DFT results

PBE gives Tm2Co3Ga9 (Cmcm) a V/N of 16 Å³ per atom. LAK predicts that Ta5NbSb2 (P-4m2) has a V/N of 19 Å³ per atom. LDA predicts that cubic bismuth trifluoride (started as P-43m) has a V/N of 11 Å³ per atom. In experiments on it, the volume is 12.10 Å³/atom (295 K, diffraction). PBEsol predicts that LaTa3O9 (C2/m) (+2% uniaxial strain along [010]) has a V/N of 14 Å³ per atom. When unstrained LaTa3O9 (Pnma) is measured, the volume is 12.11 Å³/atom (diffraction).